Simulation summary

[HSE06] Li1 Ni2 Si1(110) surface (Fm-3m), film 7.7 angstroms in thickness: calculated Eg = 0.00 eV
[r²SCAN+D3(BJ)-ATM+SOC] Al1 Ga2 N3(110) surface (C222_1), film 12.7 angstroms in thickness: calculated Eg = 0.36 eV [measured: Al1 Ga2 N3 (alloy, P63mc): band gap 4.09 eV (film, photoluminescence peak)]
[HSE03] Cu1 Ge2 La1 Rh1(100) surface (I-4m2), film 4.2 angstroms in thickness: calculated Eg = 0.00 eV
[HSE06] Au5 Sn4 (I4/m): calculated Eg = 0.00 eV
[HSE06] In1 Mg3 Pd2(110) surface (P4/mmm), film 8.7 angstroms in thickness: calculated Eg = 0.00 eV
[vdW-DF-cx] Bi1 Ni1 Sn1, slab model of the (11-20) surface, approximately 8 Å thick, indexed in the unit cell of the ordered structure: calculated Eg = 0.00 eV
[HSEsol] Br1 I2 Na3(001) surface (Immm), film 13.3 angstroms in thickness: calculated Eg = 4.06 eV
[GW (G₀W₀@r²SCAN)] S4 Sn1 Zr1 (Pmc2_1), atomically thin sheet, 1L: calculated Eg = 1.95 eV
[HSE06] Cl3 Rb1(100) surface (P-1), film 22.0 angstroms in thickness: calculated Eg = 3.83 eV
[HSE12s] WSnS2Te2 (Cm), sheet, 2 layers: calculated Eg = 0.00 eV
[HSE06] Mo1 Se1 Te3 V1 (C2/m), atomically thin sheet, number of layers: 3: calculated Eg = 0.00 eV
[HSE06] CoPS (P21/c), (010) surface, 8.0 Å film: calculated Eg = 0.62 eV [measured: bulk CoPS (pyrite-type derivative, tetragonal): band gap 0.4 eV (298 K)]